Computed values

[r2SCAN + spin-orbit coupling] SrBa2SeO6 in Fm-3m, conduction electrons: 900 K Seebeck coefficient when doped to 1e+18 carriers per cubic centimeter = -626 μV/K, 900 K Seebeck coefficient when doped to 1e+19 carriers per cubic centimeter = -430 μV/K, 900 K Seebeck coefficient when doped to 1e+20 carriers per cubic centimeter = -252 μV/K, 900 K Seebeck coefficient when doped to 1e+21 carriers per cubic centimeter = -122 μV/K
[r2SCAN and HSE06] V2Cu2BaO8 in I-42d: thin-film piezo coefficient e31f (max.) = 0.51 C m⁻², maximum piezoelectric energy-harvesting figure of merit (FOM) = 2.3 GPa
[r²SCAN] CsBrF6 in R-3: electron–LO-phonon coupling constant αe = 13.0, hole Fröhlich coupling constant = 15.6, mean LO phonon frequency ωLO = 31 meV
[r2SCAN+rVV10] Bi2Mg2Ca in P-3m1: single-axis rms displacement u_rms (Ca, 0 K) = 0.058 Å, single-axis rms displacement u_rms (Mg, 0 K) = 0.062 Å, single-axis rms displacement u_rms (Bi, 0 K) = 0.036 Å
[r2SCAN + spin-orbit coupling] BaSb2 in P2_1/m (remark: The undoped crystal's own electrons and holes change the coefficient by 10 μV/K or more up to 10²⁰ per cm³ at 300 K, up to 10²⁰ at 600 K and up to 10²⁰ at 900 K, and the second set's often at heavier doping and lower temperature too. Those values, of which some even have their sign reversed, hang on the overlap, and on giving electrons and holes the same relaxation time. r2SCAN can close a real gap): intrinsic thermopower at 300 K = -32 μV/K, intrinsic thermopower at 600 K = -35 μV/K, intrinsic thermopower at 900 K = -35 μV/K
[r2SCAN+U] VTiY2O6 in P2_1/c: single-axis rms displacement u_rms (Y, 298 K) = 0.070 Å, single-axis rms displacement u_rms (Ti, 298 K) = 0.061 Å, single-axis rms displacement u_rms (V, 298 K) = 0.058 Å, single-axis rms displacement u_rms (O, 298 K) = 0.077 Å
[r2SCAN+U and HSE06] AlTiO3 in P1 (remark: signs depend on the cell's orientation): piezoelectric stress coefficient e11 = -0.70 C m⁻², piezoelectric stress coefficient e12 = -0.27 C m⁻², piezoelectric stress coefficient e13 = -0.03 C m⁻², piezoelectric stress coefficient e14 = -0.39 C m⁻², piezoelectric stress coefficient e15 = -0.17 C m⁻², piezoelectric stress coefficient e16 = 0.08 C m⁻²
[r²SCAN] Ba3Cu2RuO9 in P-3m1: Ba-projected mean phonon frequency = 114 cm^-1, Cu-projected mean phonon frequency = 196 cm^-1, Ru-projected mean phonon frequency = 246 cm^-1, O-projected mean phonon frequency = 326 cm^-1
[r²SCAN] La2O2Te in I4/mmm, at 300 K: 100 × F_cubic/F_harmonic at classical thermal displacements = 14, percent 4-phonon contribution to τ⁻¹ of heat-carrying phonons = 13, percentage contribution of tunneling to thermal conductivity = 1
[r2SCAN + spin-orbit coupling] CuBC4N4 in P-43m, holes (remark: The holes are so heavy that they may hop rather than move in bands, which the calculation assumes): 900 K Seebeck coefficient when doped to 1e+18 carriers per cubic centimeter = 893 μV/K, 900 K Seebeck coefficient when doped to 1e+19 carriers per cubic centimeter = 695 μV/K, 900 K Seebeck coefficient when doped to 1e+20 carriers per cubic centimeter = 496 μV/K, 900 K Seebeck coefficient when doped to 1e+21 carriers per cubic centimeter = 297 μV/K
[r²SCAN] Ru3Ta in I4/mmm: single-axis rms displacement u_rms (Ta, 0 K) = 0.030 Å, single-axis rms displacement u_rms (Ru, 0 K) = 0.033 Å
[r2SCAN + spin-orbit coupling] IrSbP in P2_1/c, p-type carriers (remark: The undoped crystal's own electrons and holes change the coefficient by 10 μV/K or more up to 10¹⁸ per cm³ at 900 K, and the second set's often at heavier doping and lower temperature too. Those values hang on the gap, and on giving electrons and holes the same relaxation time. r2SCAN usually makes a gap too narrow. HSE06 gives these bands a gap of 1.39 eV): 600 K Seebeck coefficient when doped to 1e+18 carriers per cubic centimeter = 639 μV/K, 600 K Seebeck coefficient when doped to 1e+19 carriers per cubic centimeter = 442 μV/K, 600 K Seebeck coefficient when doped to 1e+20 carriers per cubic centimeter = 254 μV/K, 600 K Seebeck coefficient when doped to 1e+21 carriers per cubic centimeter = 98 μV/K
[r2SCAN+rVV10] SrHI in P4/nmm: atomic volume = 26 Å³/atom [measured: volume 26.91 Å³/atom (diffraction)]
[r²SCAN] Mo2Sr3N6 in Imm2, at 300 K: lattice thermal conductivity κL = 6.2 W/(m K), kL (no isotope scattering) = 6.2 W/(m K), lattice thermal conductivity of a polycrystal with 100 nm grains = 4.3 W/(m K), lattice contribution to the thermal diffusivity = 3.1 mm²/s, isochoric heat capacity per unit volume = 2.02 MJ/(m³ K), heat-capacity-weighted anharmonic linewidth-to-frequency ratio in percent = 2.0
[r²SCAN] CuP2 in P2_1/c, at 600 K: lattice thermal conductivity κL = 1.4 W/(m K), kL (no isotope scattering) = 1.4 W/(m K), lattice thermal conductivity of a polycrystal with 100 nm grains = 1.1 W/(m K), lattice contribution to the thermal diffusivity = 0.54 mm²/s, isochoric heat capacity per unit volume = 2.49 MJ/(m³ K), heat-capacity-weighted anharmonic linewidth-to-frequency ratio in percent = 7.6
[r2SCAN+rVV10 and r2SCAN] Mg2TeSe in I-42d (remark: signs depend on the cell's orientation): piezoelectric stress coefficient e14 = -0.20 C m⁻², piezoelectric stress coefficient e36 = -0.19 C m⁻²
[r²SCAN] Sm3NS3 in Pnma: frequency of the most intense IR-active phonon = 189 cm^-1, IR intensity of the most intense mode = 1125 km/mol, sum of IR intensities = 5835 km/mol, maximum polar LO phonon wavenumber = 598 cm^-1
[r2SCAN + spin-orbit coupling] WSeS in P-3m1 (remark: The undoped crystal's own electrons and holes change the coefficient by 10 μV/K or more up to 10¹⁸ per cm³ at 900 K, and the second set's often at heavier doping and lower temperature too. Those values hang on the gap, and on giving electrons and holes the same relaxation time. r2SCAN usually makes a gap too narrow. HSE06 gives these bands a gap of 1.33 eV): σa/τ (undoped, 600 K) = 0.00090 ×10¹⁸ per Ω m s, σa/τ (undoped, 900 K) = 0.036 ×10¹⁸ per Ω m s, intrinsic c-axis conductivity per unit relaxation time (σc/τ) at T = 600 K = 0.00054 ×10¹⁸ per Ω m s, intrinsic c-axis conductivity per unit relaxation time (σc/τ) at T = 900 K = 0.017 ×10¹⁸ per Ω m s
[r2SCAN + spin-orbit coupling] m-ZrLi2O3, conduction electrons: 900 K Seebeck coefficient when doped to 1e+18 carriers per cubic centimeter = -674 μV/K, 900 K Seebeck coefficient when doped to 1e+19 carriers per cubic centimeter = -476 μV/K, 900 K Seebeck coefficient when doped to 1e+20 carriers per cubic centimeter = -287 μV/K, 900 K Seebeck coefficient when doped to 1e+21 carriers per cubic centimeter = -135 μV/K
[r²SCAN] TiK2F6 in P6_3mc: frequency of the most intense IR-active phonon = 564 cm^-1, IR intensity of the most intense mode = 1405 km/mol, sum of IR intensities = 2669 km/mol, maximum polar LO phonon wavenumber = 671 cm^-1
[r2SCAN+U] orthorhombic V2Mn3O8: percent change in lattice parameter a per 1% change in volume = 0.40, percent change in lattice parameter b per 1% change in volume = 0.29, axial strain εc (%) at a volume strain of 1% = 0.31
[r²SCAN] double perovskite OsZnBa2O6: N(EF) with SOC = 0.50 per eV per atom
[r²SCAN] GaAgSeS in I2_12_12_1: mean on-site interatomic force constant (IFC) for Ag = 45 N/m, mean on-site interatomic force constant (IFC) for Ga = 162 N/m, mean on-site interatomic force constant (IFC) for Se = 137 N/m, mean on-site interatomic force constant (IFC) for S = 140 N/m
[r2SCAN + spin-orbit coupling] In2Ba in Imma, p-type carriers (remark: The undoped crystal's own electrons and holes change the coefficient by 10 μV/K or more up to 10²¹ per cm³ at 300 K, up to 10²¹ at 600 K and up to 10²¹ at 900 K, and the second set's often at heavier doping and lower temperature too. Those values hang on the overlap, and on giving electrons and holes the same relaxation time. r2SCAN can close a real gap. HSE06 gives these bands no gap): (S²σ/τ)_max at T = 300 K = 1.1 ×10¹⁰ W/(m K² s), (S²σ/τ)_max at T = 600 K = 2.5 ×10¹⁰ W/(m K² s), (S²σ/τ)_max at T = 900 K = 3.6 ×10¹⁰ W/(m K² s)